Q: What does r2SCAN meta-GGA give for NbW4Mo5 (P4/mmm)?
A: The crystallographic density D<sub>x</sub> is 13.59 g/cm3, the mean distance to the closest neighbouring atom is 2.740 Å, the lattice parameter a is 3.173 Å, the lattice parameter c is 15.88 Å and the mean distance d<sub>avg</sub> of the 8 nearest atoms from the Nb site is 2.779 Å.

Q: What does r2SCAN meta-GGA give for WAl3 (I4/mmm)?
A: The crystallographic density D<sub>x</sub> is 7.378 g/cm3, the mean distance to the closest neighbouring atom is 2.693 Å, the lattice parameter a is 3.808 Å, the lattice parameter c is 8.220 Å and the mean distance d<sub>avg</sub> of the 12 nearest atoms from the W site is 2.765 Å.

Q: What does r2SCAN meta-GGA give for CdBeZn<sub>2</sub>S<sub>4</sub> (I-42m)?
A: The crystallographic density D<sub>x</sub> is 4.079 g/cm3, the mean distance to the closest neighbouring atom is 2.230 Å, the lattice parameter a is 5.435 Å, the lattice parameter c is 10.49 Å and the mean distance d<sub>avg</sub> of the 4 nearest atoms from the Cd site is 2.527 Å.

Q: What does r2SCAN meta-GGA give for CoMo2Ru3 (P-6m2)?
A: The crystallographic density D<sub>x</sub> is 11.03 g/cm3, the mean distance to the closest neighbouring atom is 2.642 Å, the lattice parameter a is 2.733 Å, the lattice parameter c is 12.90 Å and the mean distance d<sub>avg</sub> of the 12 nearest atoms from the Co site is 2.658 Å.

Task: estimate the r2SCAN meta-GGA result for Ta<sub>2</sub>FeSi<sub>2</sub> (P4/mbm).
Answer: crystallographic density D<sub>x</sub> 11.17 g/cm3, mean distance to the closest neighbouring atom 2.400 Å, lattice parameter a 5.891 Å, lattice parameter c 4.061 Å and mean distance d<sub>avg</sub> of the 4 nearest atoms from the Fe site 2.268 Å

Task: estimate the r2SCAN meta-GGA result for NbIr2Co (Amm2).
Answer: crystallographic density D<sub>x</sub> 15.95 g/cm3, mean distance to the closest neighbouring atom 2.648 Å, lattice parameter a 4.347 Å, b 5.463 Å, lattice parameter c 9.406 Å and mean distance d<sub>avg</sub> of the 12 nearest atoms from the Nb site 2.715 Å

Q: What does r2SCAN meta-GGA give for W<sub>2</sub>Ti (Cmcm)?
A: The crystallographic density D<sub>x</sub> is 14.46 g/cm3, the mean distance to the closest neighbouring atom is 2.669 Å, the lattice parameter a is 3.151 Å, the b is 13.33 Å, the lattice parameter c is 4.544 Å and the mean distance d<sub>avg</sub> of the 8 nearest atoms from the Ti site is 2.768 Å.

As measured, GeS (Pnma) has a density of 4.2 g/cm³ (orthorhombic, B16 type) and a = 10.47, b = 3.641, c = 4.297 Å (diffraction, on the paper's own axes).
Task: estimate the r2SCAN+rVV10 result for orthorhombic GeS (Pnma).
Answer: crystallographic density D<sub>x</sub> 4.125 g/cm3, mean distance to the closest neighbouring atom 2.423 Å, lattice parameter a 10.59 Å, b 3.600 Å, lattice parameter c 4.421 Å and smallest separation between any germanium atom and another atom 2.423 Å

Q: What does r2SCAN meta-GGA give for Zr<sub>6</sub>InBi (Pm-3)?
A: The crystallographic density D<sub>x</sub> is 7.923 g/cm3, the mean distance to the closest neighbouring atom is 2.888 Å, the lattice parameter a is 5.673 Å and the mean distance d<sub>avg</sub> of the 14 nearest atoms from the Zr site is 3.297 Å.

Q: What does DFT (PBEsol) give for Ag<sub>4</sub>Pt (R-3m)?
A: The crystallographic density D<sub>x</sub> is 12.88 g/cm3, the mean distance to the closest neighbouring atom is 2.817 Å, the lattice parameter a is 2.817 Å, the lattice parameter c is 35.24 Å and the mean distance d<sub>avg</sub> of the 12 nearest atoms from the Pt site is 2.826 Å.

Task: estimate the r2SCAN meta-GGA result for Al<sub>3</sub>CoNi (P3m1).
Answer: crystallographic density D<sub>x</sub> 4.909 g/cm3, mean distance to the closest neighbouring atom 2.409 Å, lattice parameter a 3.993 Å, lattice parameter c 4.865 Å and mean distance d<sub>avg</sub> of the 11 nearest atoms from the Co site 2.518 Å

Q: What does HSE06 hybrid DFT give for BaSr2S3 (C2/m)?
A: The crystallographic density D<sub>x</sub> is 3.865 g/cm3, the mean distance to the closest neighbouring atom is 3.043 Å, the lattice parameter a is 7.548 Å, the b is 13.07 Å, the lattice parameter c is 7.550 Å and the angle β between the conventional lattice vectors a and c is 109.5 degrees.

Q: What does r2SCAN meta-GGA give for Ca<sub>3</sub>Au<sub>2</sub>Cd<sub>2</sub>Sb<sub>4</sub> (P-3m1)?
A: The crystallographic density D<sub>x</sub> is 6.813 g/cm3, the mean distance to the closest neighbouring atom is 2.924 Å, the lattice parameter a is 4.662 Å, the lattice parameter c is 15.87 Å and the mean distance d<sub>avg</sub> of the 4 nearest atoms from the Cd site is 2.905 Å.

Q: What does r2SCAN meta-GGA give for MnAu2Ga (Fm-3m)?
A: The crystallographic density D<sub>x</sub> is 13.09 g/cm3, the mean distance to the closest neighbouring atom is 2.775 Å, the lattice parameter a is 6.408 Å and the mean distance d<sub>avg</sub> of the 8 nearest atoms from the Au site is 2.775 Å.

Task: estimate the r2SCAN meta-GGA result for Ni<sub>3</sub>Pb (Pm-3m).
Answer: crystallographic density D<sub>x</sub> 11.90 g/cm3, mean distance to the closest neighbouring atom 2.664 Å, lattice parameter a 3.768 Å and mean distance d<sub>avg</sub> of the 12 nearest atoms from the Ni site 2.664 Å

Task: estimate the r2SCAN meta-GGA result for Pb2Zn3STe4 (R3m).
Answer: crystallographic density D<sub>x</sub> 5.885 g/cm3, mean distance to the closest neighbouring atom 2.671 Å, lattice parameter a 4.255 Å, lattice parameter c 62.24 Å and mean distance d<sub>avg</sub> of the 4 nearest atoms from the Pb site 3.155 Å